First-principles data

CsBeH3 (Pnma) | HSE06 | computed E_gap: 5.3 eV
HfZrSe₂S₄ (Pm) | HSE06 | computed E_gap: 1.1 eV
K₂MgBr₄ (I4/mmm) | HSE06 | computed E_gap: 5.0 eV
AlAsCl₆ (P3̄) | HSE06 | computed E_gap: 5.0 eV
Sr2LaTaO6 (P21/c) | r2SCAN | computed E_gap: 4.3 eV
rubidium calcium tribromide (Pnma) | DD-r²SCANH with spin-orbit coupling | computed E_gap: 7.5 eV
Cu₂CrSnS₄ (I4̄2m) | r²SCAN+rVV10 | computed E_gap: 0.0 eV
Li₂Al₃O₄N (Cmc2₁) | HSE06 | computed E_gap: 5.6 eV
Zr3Te2 (I4/mmm) | r2SCAN | computed E_gap: 0.0 eV
PbSn₁₁N₁₆ (P4̄m2) | HSE06 | computed E_gap: 1.4 eV
W₂O₅Cl₂ (C2/m) | optB86b-vdW | computed E_gap: 1.9 eV
Na₃Sb₂Br₉ (C2) | r2SCAN | computed E_gap: 1.5 eV
orthorhombic thallium monobromide | HSE06 | computed E_gap: 2.7 eV; vs measured: TlBr (Pm-3m): band gap = 2.63 eV (single crystal, luminescence excitation spectra)
SbTeCl (Pnma) | HSE06 | computed E_gap: 1.6 eV
ordered Rb₀.₅Na₀.₅Br (R3̄m) | DD-RSH-CAM with spin-orbit coupling | computed E_gap: 7.2 eV
BaInGeH (P3m1) | HSE06 | computed E_gap: 0.8 eV